Computed values

Task: estimate the SG4 result for Ta₂H (I4₁/amd, tetragonal).
Answer: cell volume per atom 12.5 Å³/atom

Task: estimate the PET-OMat-S (machine-learned potential) result for Ti₃SeS (Cmcm, orthorhombic).
Answer: lowest optical phonon frequency at Γ (imaginary shown as negative) 85.33 cm-1

Q: What does AM05 give for A15 V₃Ge?
A: The cell volume per atom is 13.0 Å³/atom.
As measured, it has a volume of 13.69 Å³/atom (diffraction).

Task: estimate the HSE06 result for Zr₄PdAu (P4/mmm, tetragonal).
Answer: cell volume per atom 20.5 Å³/atom

Q: What does r2SCAN give for white tin (Sn) (-1% equibiaxial strain in (110))?
A: The cell volume per atom is 27.2 Å³/atom.
When unstrained Sn (I41/amd) is measured, the volume is 27.05 Å³/atom (diffraction).

Task: estimate the r2SCAN result for Co₂Al₂Si (P-3m1, trigonal).
Answer: basal-plane ρ_e-ph at 300 K 10.47 micro-ohm cm, phonon-limited resistivity along the c axis at 300 K 16.27 micro-ohm cm, total EPC strength λ 0.243 and mean free path l_e of conduction electrons at 300 K 9.306 nm

Q: What does r²SCANh give for CsZnBiF6 (P312) (-1.5% biaxial strain in the (10-10) plane, other dimensions held)?
A: The theoretical band gap E_g is 5.79 eV.

Q: What does GW (G0W0 from r²SCAN) give for CaSnO3 (C2/m)?
A: The theoretical band gap E_g is 4.35 eV.
As measured, CaSnO3 (orthorhombic perovskite, Pnma) has a band gap of 4.4 eV.

Task: estimate the HSE06 result for PbSiO₃ (Pm-3m, cubic).
Answer: theoretical band gap E_g 2.77 eV

Q: What does HSE06 give for W₂RuPt (Cmmm, orthorhombic)?
A: The theoretical band gap E_g is 0.00 eV.

Task: estimate the rVV10 result for ordered In₀.₅Ga₀.₅S₀.₇₅Te₀.₂₅ (P3m1, trigonal).
Answer: formation energy per atom -0.54 eV/atom

Task: estimate the r²SCAN+D3(BJ) result for InGa3Te2Se2 (R3m).
Answer: cell parameter a 3.974 Å, lattice constant c 50.09 Å, calculated density 5.359 g/cm³, mean nearest-neighbour distance 2.557 Å, minimum distance from Se to its nearest neighbors 2.525 Å and maximum first-shell Se–neighbour separation r_max 2.528 Å